DFT results

Experiment gives unstrained Mn2AlB2 (Cmmm) a band gap of 0 eV (metallic, no gap). Calculations on manganese aluminum boride MAB phase ((001) plane strained biaxially by +3%) with r2SCAN+rVV10 yield a calculated energy gap of 0.00 eV.

Calculations on lithium hexafluorotitanate (No. 162) ([0001]–[1-100] shear strain: +2.25%) with SCAN+rVV10 yield a calculated energy gap of 5.24 eV.

With DFT (PBEsol), we obtain for TaW3Mo4 (No. 47) (same cell size and shape as TaV3Mo4) an electron-phonon interaction constant lambda of 0.249 and an average distance an electron travels between collisions at 300 K of 21.54 nm.

With DFT (PBEsol), we obtain for MoCuAl (No. 129) a volume per atom of 13.8 A^3/atom.